Computed values

[HSE06 hybrid DFT] Rb2TaSI5 (I4mm): volume per atom = 42 A^3/atom
[r2SCAN-L] Heusler ScAg2In: volume per atom = 19 A^3/atom; vs measured: volume 18.97 Å³/atom (diffraction)
[r2SCAN meta-GGA] CuGa3P2Se2 (P-4m2): volume per atom = 21 A^3/atom
[GGA-PBEsol] NiAs-type magnesium selenide: volume per atom = 20 A^3/atom
[DFT-LDA] ordered Ga0.25Al0.75Sb (P-4m2): volume per atom = 28 A^3/atom
[HSE06 hybrid DFT] Sr2P (I41/amd): volume per atom = 41 A^3/atom
[BEEF-vdW] LaPtIn3 (I4mm): volume per atom = 26 A^3/atom
[HSE06 hybrid DFT] ordered Si0.5Ge0.25Sn0.25 (Fmm2), ε_[001] = +1%, uniaxial: volume per atom = 25 A^3/atom
[HSE06 hybrid DFT] 8H-carborundum (P63mc): volume per atom = 10 A^3/atom; vs measured: volume 10.34 Å³/atom (8-layer polytype, diffraction)
[r2SCAN meta-GGA] Mg2TaN3 (Cmc21): volume per atom = 13 A^3/atom
[GGA-PBEsol] NbW (Cmm2): volume per atom = 16 A^3/atom
[HSE06 hybrid DFT] BaSc2AgZn (I4mm): volume per atom = 28 A^3/atom